Computed values

Compound & Space group & Functional & Volume [Å3/atom] & expt. \\
\hline
Co$_2$OF$_3$ & Imma, no. 74 & r2SCAN+U & 11 & - \\
Gd$_2$YNi$_3$Al$_3$ & Amm2, no. 38 & r²SCAN & 18 & - \\
C24H16N2 & P-1 & r2SCAN+rVV10 & 10 & volume = 10.53 Å³/atom (293 K, diffraction) \\
Ti6MnTe2 & P-62m & r²SCAN & 18 & - \\